Simulation summary

Measurements on HfPd2Al (Fm-3m) find a Debye temperature of 177 K (cubic Heusler, calorimetric, heat capacity). Calculations on Heusler HfPd2Al with PET-OMAD-S (machine-learned potential) yield a polycrystalline longitudinal elastic wave velocity v_l of 4.189 km s⁻¹, a transverse wave speed c_T in a polycrystalline solid of 1.490 km s⁻¹ and a Debye temperature from elastic wave velocities of 199.9 K. Experiment gives unstrained AlAs (zinc blende, F-43m) a smallest direct gap of 3.03 eV (300 K). Calculations on zinc-blende AlAs in F-43m (-1.5% uniaxial strain along [110]) with LDA yield a theoretical direct band gap of 1.926 eV.